Calculations on ordered Ga0.5Al1.5O3 (space group R3, #146) with mBJ yield a calculated smallest direct gap of 6.800 eV. Experiment gives Ga0.5Al1.5O3 (alloy, R-3c) a band gap of 7.88 eV (film, XPS energy-loss onset). Calculations on InBN2 (space group Amm2) with r2SCAN+rVV10 (remark: doubtful) yield a hole mass (harmonic mean over directions) of 0.347 m_e. Calculations on F2OSn2 (space group C2/m, #12) (-2.25% axial strain along [001] at fixed cross-section) with rev-vdW-DF2 yield a calculated smallest direct gap of 2.493 eV. Calculations on HfO8Sn3 (space group Pmmm, #47) (P = 6 GPa) with DFT-PBE yield a mean electron effective mass of 0.21 electron masses. Calculations on ordered TiTa1.5Nb1.5C2 (space group P3m1, #156) with DFT-PBEsol yield a volume of 13 Å³ per atom. Calculations on AgCo3Nb2 (space group R-3m, #166) (-0.5% [1-100] uniaxial strain) with DFT-PBE yield a volume of 14 Å³ per atom. With PBE+D3(BJ), we obtain for ordered Cd0.5Zn0.5ClBr (space group Cm, #8) (+1% biaxial strain parallel to (100)) an energy relative to the unstrained cell of 0.952 meV/atom and a mean in-plane stress, positive in tension of 0.737 GPa. Calculations on ordered In0.5Ga0.25Al0.25As (space group Pmm2, #25) (+0.5% biaxial strain parallel to (100)) with DFT-PBE yield a lattice constant a of 4.198 Å, a lattice constant b of 4.236 Å, a lattice constant c of 12.01 Å, a density of 4.868 g/cm³, a mean distance to the nearest neighbour of 2.568 Å and a shortest distance from In to its first shell of neighbours of 2.652 Å.